compound	space group	case	method	remark	result	expt.
Li2TaNbS6	R3	-	DFT-PBE	-	calculated lowest direct bandgap 1.267 eV	-
trigonal Fe1 S3 Se1 W1	P3m1	at 1.5 GPa	rev-vdW-DF2	-	lattice parameter a 3.210 Å; c 11.49 Å; mass density 6.717 g/cm^3; average nearest-neighbor distance 2.365 Å; smallest first-neighbour distance of iron 2.264 Å; first-shell Fe bond distance (max.) 2.266 Å	-
β-trisilicon tetranitride	-	-0.75% biaxial strain in the (10-10) plane	HSE06@PBE	-	calculated electronic band gap 5.9 eV	unstrained Si3N4 (amorphous): band gap = 5.0 eV (approximate value)
AuCoIn2Sn6	C2	-	PET-OMat-S (machine-learned potential)	-	cell volume per atom 24 Å³/atom	-
trigonal Ga1 Ge2 V1	P3m1	-	DFT-PBE	-	mass density 5.928 g/cm^3; average nearest-neighbor distance 2.517 Å; lattice parameter a 4.015 Å; c 16.00 Å; avg. NN distance at the Ge site (4 neighbors) 2.561 Å	-
monoclinic Ni4 Si1 V3	Pm	-	PET-OMat-S (machine-learned potential)	-	lowest zone-centre optic mode frequency (negative when imaginary) 102.8 cm^-1	-
monoclinic Bi1 S1 Sb1 Te2	Pm	+2.25% biaxial strain in the (001) plane	PBEsol+D3	doubtful: the gap is so narrow that the bands may be crossed or inverted	calculated lowest direct bandgap 0.190 eV	-
1T-TiTe2	P-3m1	-	rev-vdW-DF2	-	cell volume per atom 26 Å³/atom	volume = 26.76 Å³/atom (diffraction)
beta-molybdenum(IV) telluride	-	-	r2SCAN+rVV10	-	N(E) within ~0.4 eV of E<sub>F</sub> 0.322 states/eV per atom	-
monoclinic In1 N6 Sc5	P2/m	-	SevenNet-l3i5+D3(BJ) (machine-learned potential)	-	B<sub>0</sub> 203 GPa	-
monoclinic GST225	Cm	-2.4% uniaxial strain along [010]	DFT-PBEsol	-	strain energy per atom 7.905 meV atom⁻¹; uniaxial stress σ (positive in tension) -3.599 GPa	-
In2TeSe	R3m	-	vdW-DF-C09	-	lowest zone-centre optic mode frequency (negative when imaginary) 33.24 cm^-1	-
monoclinic Bi1 Na2 Sb1 Te4	C2/m	-	DFT-r2SCAN	doubtful: it includes the strain energy of another functional's geometry	heat of formation -0.6 eV atom⁻¹	-
ringwoodite (dimagnesium silicate)	-	+1.8% shear strain between [001] and [110]	MACE-MPA-0 (machine-learned potential)	-	lowest zone-centre optic mode frequency (negative when imaginary) 190.3 cm^-1	-
monoclinic ordered AlAs<sub>0.875</sub>Sb<sub>0.125</sub>	Pm	+1.2% uniaxial strain along [010]	DFT-r2SCAN	-	hole conductivity effective mass (directional harmonic mean) 0.329 m0; strain energy per atom 1.160 meV atom⁻¹; uniaxial stress σ (positive in tension) 1.321 GPa	-
orthorhombic Al2 As1 B2 P3	Amm2	-	DFT-r2SCAN	-	hole conductivity effective mass (directional harmonic mean) 0.301 m0	-